Simulation summary

[hybrid DFT (HSE06)] K2ScSi4O10F (I4/m): calculated electronic band gap = 6.56 eV
[hybrid DFT (HSE06)] silver dimolybdate (C2/m): calculated electronic band gap = 3.25 eV; vs observed: Ag2Mo2O7 (P-1): band gap 2.63 eV (diffuse reflectance)
[r²SCAN+rVV10] Ba3NiAu (C2/m): calculated electronic band gap = 0.00 eV
[r²SCAN+rVV10] La6Mg2ON (Fm-3m): calculated electronic band gap = 0.00 eV